We ran DFT (LDA) on InGa2BAs4 (Pm, no. 6) (+1.2% biaxial strain in the (001) plane) and found that its calculated band gap is 0.00 eV.

When PbGeO4 (Pmn2_1, no. 31) is calculated with WC, the calculated band gap is 0.19 eV.

When ordered In0.5Ga0.5S (P-6m2, no. 187) (on the lattice of InGaSe2) is calculated with HSE06@PBE, the calculated band gap is 1.18 eV.

When T′-PdLa2O4 (I4/mmm, no. 139) (at 8 GPa) is calculated with AM05, the calculated band gap is 0.00 eV.

When AgAsNF (R3m, no. 160) (on the lattice of NaAsNF) is calculated with PW91, the calculated band gap is 0.68 eV.

When Al2PAs (P3m1) (+3% biaxial strain in the (0001) plane) is calculated with HSE06@PBE, the calculated band gap is 2.08 eV.

When PbZnSSe (P3m1) (+1.5% uniaxial strain along [1-100], other dimensions held) is calculated with PBE0@PBE (remark: doubtful: the step to a band edge, which was taken from another method's bands, may not hold here), the calculated band gap is 0.82 eV.

We ran hybrid DFT (HSE06) on Sn2SSe3 (P3m1) (on the lattice of W2SSe3) and found that its calculated band gap is 0.00 eV.

When GeBiSb3S7 (P3m1, no. 156) is calculated with DFT (LDA) (remark: doubtful: the gap is so narrow that the bands may be crossed or inverted), the calculated band gap is 0.09 eV.

We ran HSE06@PBE on MoSSe (P3m1) (-0.5% biaxial strain in the (0001) plane) and found that its calculated band gap is 0.98 eV. Experimentally, MoSSe (P3m1) has a band gap of 1.96 eV (film, 1 layer, 13 K, scanning tunnelling spectroscopy).

We ran PW91 on carborundum (P6_3/mmc, no. 194) (-1% uniaxial strain along [11-20]) and found that its calculated band gap is 0.00 eV. In experiments on unstrained SiC (3C), the band gap is 2.3 eV (indirect; same value listed for 0 K and room temperature).

We ran DFT-PBEsol on HfTaAl3C4 (P-6m2) (-0.8% uniaxial strain along [1-100]) and found that its calculated band gap is 0.00 eV.

When ZnMg2O3 (P-6m2, no. 187) (-0.5% biaxial strain in the (0001) plane) is calculated with DFT (r2SCAN), the calculated band gap is 2.51 eV.

We ran GW (G0W0@PBE) on t-zirconium(IV) oxide (-1.5% biaxial strain in the (001) plane, other dimensions held) and found that its calculated band gap is 5.64 eV. When unstrained ZrO2 (tetragonal, P42/nmc) is measured, the band gap is 5.8 eV.

We ran DFT (r2SCAN) on silver orthothiophosphate (Pmn2_1, no. 31) (+3.6% biaxial strain in the (001) plane, other dimensions held) and found that its calculated band gap is 1.35 eV. When unstrained Ag3PS4 (Pmn21) is measured, the band gap is 2.43 eV (powder, diffuse reflectance).

We ran DFT (r2SCAN) on Nb2WVO8 (Pmmm) and found that its calculated band gap is 0.00 eV.

When CrB-type tungsten monoboride is calculated with r2SCAN+rVV10, the calculated band gap is 0.00 eV. Experimentally, it has a band gap of 0 eV (a metal, no gap).

We ran HSE06@PBE on ordered Ba0.5Ca0.5H2 (Pmn2_1, no. 31) and found that its calculated band gap is 3.48 eV.

When TiZrBa2O6 (P4/mmm, no. 123) is calculated with HSEsol, the calculated band gap is 3.28 eV. In the lab, TiZrBa2O6 (alloy, Pm-3m) shows a band gap of 3.3 eV (diffuse reflectance).

When SnCuAg2 (Pmn2_1, no. 31) (at 15 GPa) is calculated with SCAN, the calculated band gap is 0.00 eV.

When NaInO2 (R-3m) is calculated with HSE06@PBE, the calculated band gap is 3.29 eV. As measured, NaInO2 (R-3m) has a band gap of 3.9 eV (rhombohedral delafossite, powder, diffuse reflectance spectroscopy).

We ran DFT-PBE on HfZr4N5 (I4/m) (-1.5% uniaxial strain along [001]) and found that its calculated band gap is 0.00 eV.

When alpha-cobalt metal (P6_3/mmc, no. 194) (+0.8% biaxial strain in the (0001) plane) is calculated with PW91, the calculated band gap is 0.00 eV. When unstrained Co (P63/mmc) is measured, the band gap is 0 eV (a metal, no gap).

We ran DFT (LDA) on AlZrB4 (Pmmm, no. 47) (+2% biaxial strain in the (001) plane, other dimensions held) and found that its calculated band gap is 0.00 eV.

When perovskite potassium trifluoronickelate (+0.8% biaxial strain in the (001) plane) is calculated with hybrid DFT (HSE06) (remark: doubtful), the calculated band gap is 0.00 eV. Experiment gives unstrained KNiF3 (cubic perovskite, Pm-3m) a band gap of 6.2 eV (approximate value).

When ordered Sn0.5Si0.5C (P6_3mc, no. 186) is calculated with B3LYP, the calculated band gap is 3.06 eV.

We ran HSE06@PBE on Hg2CdMgSe4 (Pmm2, no. 25) and found that its calculated band gap is 1.00 eV.

When ordered Hf0.5Ti0.5Si (P2_1/m, no. 11) (+0.8% biaxial strain in the (001) plane) is calculated with DFT-PBEsol, the calculated band gap is 0.00 eV.

When WHfN2 (C2/m, no. 12) is calculated with LAK, the calculated band gap is 0.00 eV.

We ran PW91 on Sn4GeSeTe4 (R3m) and found that its calculated band gap is 0.40 eV.

When vaterite calcium carbonate (Ama2 model) (+2% biaxial strain in the (001) plane, other dimensions held) is calculated with DFT-PBE, the calculated band gap is 4.62 eV.

When Zr3CN2 (P-3m1, no. 164) (+2.25% uniaxial strain along [1-100]) is calculated with DFT-PBE, the calculated band gap is 0.00 eV.